We ran N12-SX on RbLi2BrCl2 in Immm (-1.6% uniaxial strain along [010]) and found that its calculated band gap E$_g$ is 6.2 eV.
When MnCs$_2$F$_6$ in P$\bar{3}$m1 ((0001) in-plane biaxial strain of +1%) is calculated with LDA, the largest on-site spin moment is 2.634 Bohr magnetons, the energy relative to the unstrained structure is 0.504 meV/atom and the mean biaxial stress (tension positive) is 0.664 GPa.
We ran GGA-PBEsol on NiCu$_3$Ru$_2$W$_2$ in Pmmm and found that its volume is 13 Å^3/atom.
We ran r²SCAN on C$_6$H$_3$I$_3$ in P2$_1$2$_1$2$_1$ and found that its average electron effective mass is 1.41 m₀.
When AlAg$_2$ in I4/mmm is calculated with LDA, the volume is 16 Å^3/atom.
When As$_3$Cl$_{14}$Br in I4/m is calculated with r²SCAN (remark: doubtful), the harmonic mean of the directional hole effective masses is 6.411 m₀.
We ran MACE-MPA-0 (machine-learned potential) on Cs4In4As3P in P1 and found that its formation energy is -0.4 eV atom⁻¹.
When AlHg$_2$Cu$_5$ in I4/mmm is calculated with MACE-MPA-0 (machine-learned potential), the volume is 15 Å^3/atom.
We ran OFR2 on ordered Cd$_{0.5}$Zn$_{0.5}$Te in Amm2 and found that its power reflection coefficient at 589 nm is 39.13 %, its real refractive index (589 nm) is 4.131, its extinction coefficient κ (λ = 589 nm) is 0.905, its real refractive index (193 nm) is 1.359 and its extinction coefficient κ (λ = 193 nm) is 2.140.
We ran HSE06 on CuCoIrW in F$\bar{4}$3m (external pressure of 6 GPa) and found that its D(E) averaged from about 0.2 eV below to about 0.2 eV above E$_F$ is 0.416 states/eV per atom, its spin polarization near the Fermi level is 70.64 % and its largest on-site spin moment is 1.673 Bohr magnetons.
When Nb$_3$ScYC$_4$ in Cm is calculated with HSE06, the volume is 13 Å^3/atom.
When MoV$_2$Ti in Fm$\bar{3}$m is calculated with r²SCAN, the a is 6.160 Å, the crystallographic density D$_x$ is 6.983 g cm⁻³ and the average nearest-neighbor distance is 2.667 Å.
We ran r²SCAN on InHf$_2$N in R$\bar{3}$m (uniaxially strained by +2% along [11$\bar{2}$0], zero transverse strain) and found that its average nearest-neighbor distance is 2.448 Å, its shortest bond length from N to its first coordination sphere is 2.232 Å and its maximum first-shell N–neighbour separation r$_{max}$ is 2.259 Å.
We ran MS2 on Cd3MgS2Te2 in Pmm2 (-1.6% biaxial strain in the (100) plane) and found that its harmonic mean of the directional hole effective masses is 0.317 m₀.
Experimentally, SiO2 (P42/mnm) has an optical gap of 8.75 eV (single crystal, 290 K, optical absorption threshold). When SiO$_2$ in C2/m is calculated with HSE06, the calculated minimum direct band gap is 8.167 eV.
When CaMn2Sb2 in P-3m1 (+3% biaxial strain in the (0001) plane, other dimensions held) is calculated with r²SCAN (remark: not the ground state), the total magnetic moment per atom is 1.8 μ_B/atom.
When Cd$_8$Mg$_2$S$_6$TeSe$_3$ in Pm (external pressure of 6 GPa) is calculated with GLLB-SC, the calculated minimum direct band gap is 2.008 eV.
We ran MS-B86bl on PbNb$_3$O$_6$ in P6$_3$22 (remark: doubtful: it includes the strain energy of another functional's geometry) and found that its formation energy is -2.1 eV atom⁻¹.
When CdLi$_2$Si in F$\bar{4}$3m is calculated with r²SCAN, the volume is 16 Å^3/atom.
When C16H30Si2 in P-1 is calculated with sX-LDA, the calculated minimum direct band gap is 4.583 eV and the harmonic mean of the directional hole effective masses is 3.755 m₀.
When Pd$_5$Pt in C2/m is calculated with EAM (force field), the volume is 15 Å^3/atom.
We ran HSE06 on Ag$_3$GeS$_4$ in Pmn2$_1$ (uniaxial strain ∥ [001]: +2%) and found that its calculated band gap E$_g$ is 0.0 eV.
When BiIn$_2$LaSe$_4$ in P2/m (+2.4% (010) biaxial strain, out-of-plane dimension fixed) is calculated with MACE-MPA-0 (machine-learned potential), the energy relative to the unstrained structure is 8.021 meV/atom and the mean biaxial stress (tension positive) is 1.611 GPa.
When Mg$_6$BeTe$_7$ in R3 is calculated with HSE06, the calculated minimum direct band gap is 3.319 eV and the harmonic mean of the directional hole effective masses is 0.412 m₀.